Na2HCl (R-3m), -0.8% biaxial strain in the (0001) plane by PBEsol → softest optical mode frequency at q = 0 (negative if unstable) 127.8 cm⁻¹, average ε$_{∞}$ 2.866
C$_{3}$Si (P$\bar{4}$m2), biaxial ε$_{∥}$ = +1%, (001) plane by Tersoff (force field) → cell volume per atom 8.9 Å³/atom
wurtzite GaP, biaxial ε$_{∥}$ = +0.75%, (0001) plane by GW (G0W0 from PBE) → theoretical electronic band gap 1.99 eV [experimental value: GaP (P63mc): band gap 2.19 eV (nanostructure, film, 10 K, photoluminescence excitation)]
CdPbSSe (R3m) by PBE+rVV10L → theoretical electronic band gap 1.23 eV
hexagonal ZnSe by HSE03 → theoretical lowest direct band-gap energy E$_{dir}$ 2.359 eV [experimental value: band gap 2.8 eV (wurtzite, 0 K, direct)]
In4PAs2Sb (Aem2) by PET-OMat-S+D3(BJ) (machine-learned potential) → bulk modulus B 51 GPa
marcasite-type RuTe2 (Pnnm), +2.4% uniaxial strain along [100] by TPSS → total energy per atom referenced to zero strain 5.201 meV/atom, tension-positive uniaxial stress 3.004 GPa
SnO (Pmn21), -3% biaxial strain in the (010) plane by HSE03 → theoretical lowest direct band-gap energy E$_{dir}$ 2.334 eV [experimental value: unstrained SnO (P4/nmm): smallest direct gap 2.27 eV]
Pt$_{3}$CuAl$_{4}$ (R3) by TPSS → formation enthalpy -0.84 eV per atom
Li2MgIn (Fm-3m) by PBE → electronic DOS in a window of about ±0.2 eV centered on the Fermi energy 0.312 states/eV per atom, mean Fermi velocity ⟨v$_{F}$⟩ 9.974 10⁵ m/s
ReFeAs (P$\bar{6}$2m), 7.5 GPa by PBE → cell volume per atom 12.8 Å³/atom
AlInMnNi (P4/mmm) by PBEsol → theoretical electronic band gap 0.00 eV
Fe$_{3}$GaBi (R$\bar{3}$m) by PET-OMat-S (machine-learned potential) → C$_{44}$ 43.36 GPa
InGa$_{3}$N$_{3}$As (P3m1) by PBE (remark: doubtful: the k-mesh, or the interpolation on it, may be too coarse) → electronic DOS in a window of about ±0.2 eV centered on the Fermi energy 0.117 states/eV per atom
Hf$_{3}$TiSi$_{8}$ (C222), biaxial ε$_{∥}$ = +1%, (001) plane by PET-MAD-S 1.6 (machine-learned potential) → total energy per atom referenced to zero strain 2.815 meV/atom, average in-plane stress (σ$_{xx}$ + σ$_{yy}$)/2 (tensile > 0) 2.862 GPa
W$_{2}$Sn$_{2}$S$_{5}$Te$_{3}$ (P3m1), biaxial ε$_{∥}$ = +0.5%, (0001) plane by LDA → electronic DOS in a window of about ±0.4 eV centered on the Fermi energy 0.239 states/eV per atom